Simulation summary

With DFT-PBEsol, we obtain for ordered AlP0.5As0.5 (R3m) (+2% biaxial strain in the (0001) plane, other dimensions held) a calculated smallest direct gap of 1.891 eV.
Calculations on an isolated sheet of YCl3 (yttrium(III) chloride) (on the lattice of InCl3) with rSCAN yield a calculated smallest direct gap of 5.126 eV.
With DFT-PBEsol, we obtain for HgCs2Se (Fm-3m) a calculated smallest direct gap of 1.866 eV.
With revTPSS, we obtain for AlAgCs2H6 (Fm-3m) a calculated smallest direct gap of 0.683 eV.
With DFT-PBE, we obtain for Pb2MgS2Se (Immm) (-3.6% biaxial strain in the (001) plane, other dimensions held) a calculated smallest direct gap of 1.032 eV.
Calculations on Ba2ZrTiO6 (Fm-3m) (at 5 GPa) with DFT (LDA) yield a calculated smallest direct gap of 2.306 eV.
With HSE06@PBE, we obtain for HfSnO4 (Cmmm) (on the lattice of SnGeO4) a calculated smallest direct gap of 5.202 eV.
With rev-vdW-DF2, we obtain for Ge2Sc2S5 (P-3m1) (on the lattice of Ge2Ga2S5) a calculated smallest direct gap of 0.904 eV.
Calculations on C3Sn (P-4m2) with DFT-PBEsol yield a calculated smallest direct gap of 0.564 eV.
Calculations on α-germanium monosulfide (+1% biaxial strain in the (100) plane) with GW (G₀W₀@PBE) yield a calculated smallest direct gap of 1.742 eV. In experiments on unstrained GeS (Pnma), the smallest direct gap is 1.59 eV (single crystal, 295 K, photoreflectance).
Calculations on orthorhombic iron(II) disulfide (+1% biaxial strain in the (001) plane) with DFT-PBE yield a calculated smallest direct gap of 1.130 eV.
Calculations on Li2HOI (Pnma) (+3.6% shear strain between [100] and [010]) with PBE0@PBE yield a calculated smallest direct gap of 6.118 eV.
With DFT (r2SCAN), we obtain for an isolated sheet of PbO (lead monoxide) a calculated smallest direct gap of 3.221 eV.
Calculations on Zn3CdS3Se (R3m) with GW (G₀W₀@PBE) yield a calculated smallest direct gap of 2.420 eV.
With hybrid DFT (HSE06), we obtain for CuAu-ordered GaSb0.5As0.5 a calculated smallest direct gap of 0.675 eV. When GaSb0.5As0.5 (alloy, F-43m) is measured, the band gap is 0.81 eV.
Calculations on γ-Ge3N4 (Fd-3m) with HSE06@PBE yield a calculated smallest direct gap of 3.392 eV.